Simulation summary

thortveitite (Sc2Si2O7) (C2/m) was studied in GGA-PBEsol, where its volume per atom equals 11.5 Å³ per atom. When it is measured, the volume is 11.47 Å³/atom (diffraction).
Within GGA-PBEsol, Y11ScPd2Ni2 (Pm) (far pair) is found to have a pair binding energy (negative = bound) of -0.079 eV.
Within HISS, the (100) surface of Ti6RhCu (I4/mmm) (8.5 Å film) is found to have an E_vac − EF of 4.07 eV.
Within r²SCAN, a neutral Al vacancy (site 5 of 5) in La2AgAl7 (P-4m2) (30-atom cell) is found to have a near-Fermi-level density of states (DOS, window half-width ≈ 0.4 eV) of 0.327 states/eV per atom.
Within PET-OMat-S (machine-learned potential), Fe2Ir3 (R-3m) is found to have a ΔHf of -0.02 eV atom⁻¹.
Pb substituting for Zr (next to 6 C) in Zr8In2C3N3 (P-3m1) (1 in 24) was studied in DFT-LDA, where its near-Fermi-level density of states (DOS, window half-width ≈ 0.4 eV) equals 0.326 states/eV per atom.
Within WC, In3AlPSb3 (R3m) is found to have a near-Fermi-level density of states (DOS, window half-width ≈ 0.4 eV) of 0.068 states/eV per atom.
A (100) slab of trinickel silicide (I4/mmm) (d_slab = 5.2 Å) was studied in GGA-PBEsol, where its E_vac − EF equals 4.93 eV.